Calculated properties

Cd$_{3}$SbBr$_{3}$ (Pm$\bar{3}$m, cubic), biaxially strained by -1.2% in the (111) plane by r2SCAN => lattice constant a 5.822 Å, density 5.881 g/cm³, average distance from each atom to its closest neighbor 2.911 Å, minimum first-shell distance around Cd 2.911 Å, distance from cadmium to the furthest atom in its first coordination sphere 2.911 Å, strain perpendicular to the (111) plane 1.286 %
Ca$_{2}$LaAg$_{2}$Al$_{7}$ intermetallic (R$\bar{3}$m, rhombohedral) by r2SCAN => density of states within about 0.4 eV of the Fermi energy 0.383 states/eV per atom
cesium copper fluoride (CsCuF$_{3}$) (P4/mbm, tetragonal) by TASK => largest local spin magnetic moment μ$_{spin}$ 0.015 μB
vanadium cobalt nickel silicide (V$_{2}$CoNiSi$_{2}$) (P$\bar{4}$m2, tetragonal), biaxially strained by -1% in the (001) plane by PBEsol => density of states within about 0.2 eV of the Fermi energy 1.073 states/eV per atom, largest local spin magnetic moment μ$_{spin}$ 0.127 μB, energy relative to the unstrained structure 2.816 meV per atom, average in-plane normal stress (+ tensile, − compressive) -3.371 GPa
Mn$_{3}$Al$_{4}$ intermetallic (Immm, orthorhombic) by r2SCAN => net spin moment 1.24 μB/atom
ordered In$_{0.875}$Ga$_{0.125}$Se$_{0.625}$S$_{0.375}$ (P3m1, trigonal) by rVV10 (remark: without LO-TO splitting) => highest Γ-point phonon frequency 266 cm-1
lead zinc telluride (PbZnTe$_{2}$) (P4/mmm, tetragonal) by r2SCAN => volume 27.8 Å³/atom
lithium osmium chloride (LiOsCl$_{6}$) (R$\bar{3}$, rhombohedral) by SevenNet-0 (machine-learned potential) (remark: without LO-TO splitting) => highest Γ-point phonon frequency 355 cm-1
BiNi2GaO6 (R3) by PBEsol => elastic stiffness constant C$_{13}$ 116.0 GPa, elastic stiffness constant C$_{33}$ 183.2 GPa, elastic stiffness constant C$_{44}$ 59.28 GPa, largest local spin magnetic moment μ$_{spin}$ 1.203 μB, Poisson's ratio from the Hill-averaged bulk and shear moduli 0.334, v$_{L}$ (polycrystal) 5.616 km/s
SrLiTeF (P4/nmm) by PBEsol => effective mass of electrons 0.37 m₀
Ta$_{2}$MnOs intermetallic (P4/mmm, tetragonal) by SOGGA => volume 14.7 Å³/atom
CrNb$_{2}$CN$_{2}$ (I4/mmm, tetragonal) by PET-OMat-S (machine-learned potential) => lowest zone-center optical phonon frequency (negative if imaginary) -131.1 cm-1
VRuPd$_{2}$ intermetallic (P4/mmm, tetragonal) by PET-OMat-S (machine-learned potential) (remark: without LO-TO splitting) => highest Γ-point phonon frequency 221 cm-1
ordered In$_{0.8}$Al$_{0.2}$As$_{0.6}$Sb$_{0.4}$ (Imm2, orthorhombic) by PBEsol => volume 29.5 Å³/atom
HfSe (P63/mmc) by PBEsol => density of states within about 0.2 eV of the Fermi energy 0.307 states/eV per atom, Voigt–Reuss–Hill shear modulus 92.79 GPa, Hill-averaged Young's modulus 228.2 GPa, elastic stiffness constant C$_{11}$ 216.4 GPa, elastic stiffness constant C$_{12}$ 93.26 GPa, elastic stiffness constant C$_{13}$ 95.62 GPa
A15 V$_{3}$Pd, +1.5% uniaxial deformation along [111] by r2SCAN => volume 13.7 Å³/atom [experiment: unstrained V3Pd (Pm-3n): volume 13.96 Å³/atom (diffraction)]